According to LDA, RhAsTe [P2₁3] has a mean atomic volume of 19.1 A^3/atom.
At the PBEsol level, LaCoAl6 [P4/mmm] shows a formation enthalpy of -0.38 eV per atom.
At the HSE06 level, AlB₂N₂P [I-4m2] ([110] axis strained by +3%, remaining dimensions unchanged) shows a calculated minimum vertical band gap of 2.264 eV.
At the r2SCAN level, CdGa₂O₄ (cadmium gallate) [P-42m] (-1.2% (001) biaxial strain) shows a mean atomic volume of 13.9 A^3/atom.
According to HSE06, TaV₃Si₂C₂ [P3m1] has a calculated bandgap of 0.00 eV.
According to PBEsol, ordered AlSb₀.₇₅As₀.₂₅ [P-43m] (remark: doubtful) has an average high-frequency dielectric constant of 11.54, an average κ_L at 300 K of 32.48 W/mK, a mean phonon thermal conductivity κ_ph at 300 K, excluding phonon-isotope scattering of 33.04 W/mK and a zero-frequency electronic refractive index (directional average) of 3.398.
At the r²SCAN+rVV10 level, Sc₂GeSb₂Te₇ [P-3m1] (-1% (0001) biaxial strain) shows a calculated bandgap of 0.19 eV.
At the HSE06 level, TaMoIr2 [I-4m2] shows a mean atomic volume of 15.2 A^3/atom.
At the MACE-MPA-0 (machine-learned potential) level, K2HgTe2 [I4/mmm] (remark: doubtful: it relaxed to a cell whose proportions differ from the given one's by over 8%; without LO-TO splitting) shows a highest phonon wavenumber at q = 0 (without LO–TO splitting) of 187 cm⁻¹.
At the PBEsol level, ordered LaSn₀.₅Ge₀.₅ [Pm] shows a mean atomic volume of 28.5 A^3/atom.
According to rev-vdW-DF2, ZrZnAl₂ [Cmmm] has a N(E) within ~0.4 eV of E_F of 0.269 states/eV per atom.
At the HSE06 level, Ba₂LaRuO₆ [P-1] (under 8 GPa) (remark: not the ground state) shows a mean atomic volume of 14.7 A^3/atom. Experiment gives Ba2LaRuO6 (P-1) at ambient pressure a volume of 15.59 Å³/atom (diffraction).
According to rSCAN, TaNbPdNi [P4mm] has a mean atomic volume of 15.4 A^3/atom.
According to PET-OMat-S (machine-learned potential), Ta₂V₂CN [Imm2] has a G_VRH of 57.10 GPa, an E_VRH of 157.0 GPa, a Poisson's ratio ν_H in the Hill approximation of 0.375, a polycrystalline longitudinal sound velocity of 5.157 km s⁻¹, a S-wave velocity of the polycrystalline material of 2.308 km s⁻¹ and a θ_D from elastic constants of 332.7 K.
At the r2SCAN level, fluorite-type PtSn₂ (+1% (111) biaxial strain) (remark: without LO-TO splitting) shows a highest phonon wavenumber at q = 0 (without LO–TO splitting) of 143 cm⁻¹.
At the r²SCAN+rVV10 level, TiIrPtNi [Pmmm] shows a mean atomic volume of 13.5 A^3/atom.